Within GGA-PBEsol, Cs2InCl5 [P4/mmm] (remark: without LO-TO splitting) is found to have a highest optical phonon frequency at Γ of 271 1/cm. Y2PbSi [Amm2] was studied in MACE-MPA-0 (machine-learned potential) (remark: without LO-TO splitting), where its highest optical phonon frequency at Γ equals 229 1/cm. Within GGA-PBEsol, InYAl2N4 [P3m1] (+3% biaxial strain in the (0001) plane, other dimensions held) (remark: without LO-TO splitting) is found to have a highest optical phonon frequency at Γ of 726 1/cm. PbH3BrClF [Pnma] (at 2 GPa) was studied in r2SCAN+D3(BJ) (remark: without LO-TO splitting), where its highest optical phonon frequency at Γ equals 1959 1/cm. Within r²SCAN, Cs2UO4 [I4/mmm] (remark: without LO-TO splitting) is found to have a highest optical phonon frequency at Γ of 668 1/cm. Within PET-OMat-S (machine-learned potential), WCoNi6 [P4/mmm] (remark: without LO-TO splitting) is found to have a highest optical phonon frequency at Γ of 257 1/cm. Within PET-OMat-S (machine-learned potential), Cr2TaWN4 [P3m1] (remark: without LO-TO splitting) is found to have a highest optical phonon frequency at Γ of 774 1/cm. Within MACE-MPA-0 (machine-learned potential), ZrPd2PtSi4 [Pm] (remark: without LO-TO splitting) is found to have a highest optical phonon frequency at Γ of 356 1/cm. Within GGA-PBEsol, ordered Hf0.5Zr0.5O2 [P21/c] (remark: without LO-TO splitting) is found to have a highest optical phonon frequency at Γ of 784 1/cm. CrPt4RhP [P4/mmm] was studied in r²SCAN (remark: without LO-TO splitting), where its highest optical phonon frequency at Γ equals 340 1/cm. ordered Cd0.8Hg0.2S0.8Te0.2 [Imm2] was studied in PET-OMAD-S (machine-learned potential) (remark: without LO-TO splitting), where its highest optical phonon frequency at Γ equals 271 1/cm. Within PET-OMat-S (machine-learned potential), Rh4AuPb3 [P4/mmm] (remark: without LO-TO splitting) is found to have a highest optical phonon frequency at Γ of 148 1/cm. Within EAM (force field), NiCuAl2 [Imm2] (remark: doubtful: it relaxed to a cell whose proportions differ from the given one's by over 8%; without LO-TO splitting) is found to have a highest optical phonon frequency at Γ of 343 1/cm. Mg3CdZn2Te6 [Cm] was studied in PET-MAD-S 1.6 (machine-learned potential) (remark: without LO-TO splitting), where its highest optical phonon frequency at Γ equals 275 1/cm. Within GGA-PBEsol, zincblende gallium mononitride (-2.4% uniaxial strain along [110]) (remark: without LO-TO splitting) is found to have a highest optical phonon frequency at Γ of 553 1/cm. Experimentally, unstrained GaN (F-43m) has a highest zone-centre phonon of 552 cm⁻¹. Within SOGGA11, Sc4P3Bi [Pm-3m] (remark: without LO-TO splitting) is found to have a highest optical phonon frequency at Γ of 318 1/cm. ordered Mg0.5Zn0.5S [P-4m2] was studied in GGA-PBEsol (remark: without LO-TO splitting), where its highest optical phonon frequency at Γ equals 349 1/cm. SrIrNi [Imma] was studied in PET-OMat-S (machine-learned potential) (remark: without LO-TO splitting), where its highest optical phonon frequency at Γ equals 186 1/cm. Within GGA-PBEsol, TiRu2Ni [P4/mmm] (remark: without LO-TO splitting) is found to have a highest optical phonon frequency at Γ of 263 1/cm. Within r²SCAN, Au2CuSn [Fm-3m] (remark: without LO-TO splitting) is found to have a highest optical phonon frequency at Γ of 118 1/cm. CoIn2SiO6 [R3] was studied in CHGNet 0.3.0 (machine-learned potential) (remark: without LO-TO splitting), where its highest optical phonon frequency at Γ equals 659 1/cm. Ag5Pt5Sn2 [Pmmm] was studied in SevenNet-0 (machine-learned potential) (remark: without LO-TO splitting), where its highest optical phonon frequency at Γ equals 150 1/cm. Ca3Cu3As2Sb [P-62m] was studied in MACE-MPA-0 (machine-learned potential) (remark: without LO-TO splitting), where its highest optical phonon frequency at Γ equals 258 1/cm. Within MACE-MPA-0 (machine-learned potential), SrNiIn [Pnma] (remark: without LO-TO splitting) is found to have a highest optical phonon frequency at Γ of 140 1/cm.